We ran PBE+D3(BJ) on orthorhombic ScAuF₄ (Cmmm) and found that its min. optical phonon freq. at Γ (imag. as negative) is -123.3 cm⁻¹. When Li3As (P63/mmc) is calculated with GGA-PBE, the computed smallest valence-to-conduction band gap at the same k-point is 1.857 eV. When Ba2CaWO6 (Fm-3m) (-1.6% biaxial strain in the (001) plane) is calculated with GGA-PBEsol (remark: doubtful), the hole conductivity effective mass (directional harmonic mean) is 1.637 m₀. When rhombohedral Sn₄S₇Se (R3m) (under uniaxial strain of +1.5% in the [1-100] direction, other dimensions fixed) is calculated with GGA-PBE, the average nearest-neighbor distance ⟨dNN⟩ is 2.615 Å, the shortest Sn–X distance (X in the first shell) is 2.599 Å and the maximum first-shell bond length around tin is 2.738 Å. When a sheet of GaSbSe2Te is calculated with LDA (remark: doubtful), the electron affinity is 5.10 eV. When HfSiC2 (P63mc) is calculated with GW (G0W0 from PBE), the computed smallest valence-to-conduction band gap at the same k-point is 1.452 eV. We ran SevenNet-l3i5+D3(BJ) (machine-learned potential) on trigonal AgLaOTe (P3m1) and found that its K0 is 60 GPa. When AlB3N4 (Pmm2) is calculated with LDA, the computed smallest valence-to-conduction band gap at the same k-point is 2.763 eV. We ran GGA-PBEsol on monoclinic TaTiGe₂Si₂ (C2) (remark: doubtful: it includes the strain energy of another functional's geometry) and found that its heat of formation is -0.49 eV atom⁻¹. We ran LDA on anti-CdCl2-type Cs₂O and found that its volume is 30.6 Å³/atom. In experiments on Cs2O (R-3m), the volume is 33.10 Å³/atom (diffraction). When GaAl3Se6 (Cm) is calculated with r²SCAN, the volume is 22.2 Å³/atom. We ran GGA-PBEsol on tetragonal NbO₂ (I4₁/a) and found that its computed bandgap is 0.15 eV. In experiments on NbO2 (distorted rutile (tetragonal), I41/a), the band gap is 0.76 eV (film, 300 K, spectroscopic ellipsometry and absorption spectroscopy). We ran GGA-PBEsol on hexagonal Zn₂CdSe₃ (P6₃mc) and found that its K0 is 59 GPa. When ScGaAl2N4 (Cm) is calculated with HSE, the computed smallest valence-to-conduction band gap at the same k-point is 4.386 eV. We ran GGA-PBEsol on rhombohedral AlNiLa₂O₆ (R-3) and found that its average DOS within approximately ±0.2 eV of the Fermi level is 0.294 states/eV per atom, its spin polarization near EF is 99.91 % and its maximum spin magnetic moment on a single atom is 0.791 Bohr magnetons. When tetragonal Cd₄PtRh (I4/mmm) is calculated with GGA-PBE, the min. optical phonon freq. at Γ (imag. as negative) is 22.88 cm⁻¹. We ran GFN1-xTB (tight binding) on orthorhombic SnSi₃C₄ (Amm2) (remark: without LO-TO splitting) and found that its ω_max(Γ) is 812 cm⁻¹. We ran GGA-PBE on CrFeCuGa (P4mm) (at 4 GPa) and found that its average DOS within approximately ±0.4 eV of the Fermi level is 0.787 states/eV per atom and its maximum spin magnetic moment on a single atom is 3.029 Bohr magnetons. We ran WC on tetragonal MoW₃O₁₂ (P4mm) (remark: doubtful) and found that its electron effective mass is 0.23 m₀. We ran mBJ on 2H-InCuO₂ (P6₃/mmc) (ε_[0001] = +3%, uniaxial) and found that its electron effective mass is 0.55 m₀. When HfSnGe2O8 (Cmmm) is calculated with SevenNet-0 (machine-learned potential), the K0 is 199 GPa. When monoclinic ZrMg₄GeO₈ (C2/m) is calculated with GGA-PBEsol, the heat of formation is -2.71 eV atom⁻¹. We ran MACE-MPA-0 (machine-learned potential) on cubic Al₄CaMgO₈ (F-43m) and found that its min. optical phonon freq. at Γ (imag. as negative) is 221.2 cm⁻¹. We ran GGA-PBE on rhombohedral Al₂PAs (R-3m) and found that its volume is 17.4 Å³/atom. We ran HSE06@PBE on tetragonal Hf₂PbBaO₆ (P4/mmm) (external pressure of 5 GPa) and found that its computed bandgap is 5.01 eV. When AlB3N3P (Cm) (+2% biaxial strain in the (001) plane) is calculated with GGA-PBEsol, the maximum first-shell bond length around nitrogen is 1.600 Å and the (001) out-of-plane strain is -0.834 %. We ran r²SCAN on tetragonal LiH₂N and found that its hole conductivity effective mass (directional harmonic mean) is 4.126 m₀. When monoclinic VNiP₂O₈ (P2₁/m) is calculated with PBE+U, the volume is 11.7 Å³/atom. We ran GGA-PBEsol on orthorhombic WTa (Cmmm) and found that its average DOS within approximately ±0.2 eV of the Fermi level is 0.758 states/eV per atom and its average Fermi velocity is 6.349 10⁵ m/s. When LiC (Immm) (+2% biaxial strain in the (010) plane) is calculated with PBEsol+D3(BJ), the electron effective mass is 0.56 m₀. We ran LDA on trigonal AlBaSiH (P3m1) ((0001) plane strained biaxially by -2.4%) and found that its volume is 19.5 Å³/atom. When rhombohedral SnHgN₂ (R3m) (under uniaxial strain of +2.4% in the [11-20] direction, other dimensions fixed) is calculated with GGA-PBEsol, the average nearest-neighbor distance ⟨dNN⟩ is 2.117 Å, the shortest N–X distance (X in the first shell) is 2.034 Å and the maximum first-shell bond length around nitrogen is 2.404 Å.